With GGA-PBE, we obtain for neutral V_Ge (6-fold site) in Ge2STe in Cm (36 atoms per supercell, pure elements as reference) a formation energy of 0.69 eV.
With DFT-LDA, we obtain for neutral V_Cu in Be3Cu in C2/m (supercell size: 24 atoms) a density of states within about 0.4 eV of the Fermi energy of 0.178 states/eV per atom.
Calculations on a neutral Ca vacancy in Sr2CaO3 in P-3m1 (under -2.4% of biaxial strain in the (0001) plane ({111} on the underlying cubic axes), 24-atom cell) with PBE+D3(BJ) yield a total spin moment ms of the cell of 2 μ_B and a maximum site-projected spin moment of 0.297 μ_B.
With PBE0+D3(BJ)-ATM, we obtain for CdZn3O4 in P3m1 a calculated min. direct gap of 2.369 eV. Experiment gives CdZn3O4 (alloy, P63mc) a band gap of 2.46 eV (film, near-band-edge luminescence).
Calculations on Cl_Se in MgZnSSe in P3m1 (1/9 substitution) with GGA-PBEsol yield an energy of substitution of 1.16 eV.
With r²SCAN, we obtain for KO3Br(11-20) in R3m (9.1 Å thick film) an IP of 6.81 eV.
With DFT-LDA, we obtain for N_O (site 3 of 3) in Ta2O5 in Cmmm (dopant: N, 5%) a total spin moment ms of the cell of 1 μ_B.
With GGA-PBE, we obtain for Sn(110) in Fm-3m (3.4 Å thick film) a mean NN distance of 3.188 Å, a geometric slab thickness excluding atomic radii of 1.191 Å and a minimum interatomic distance of 3.188 Å.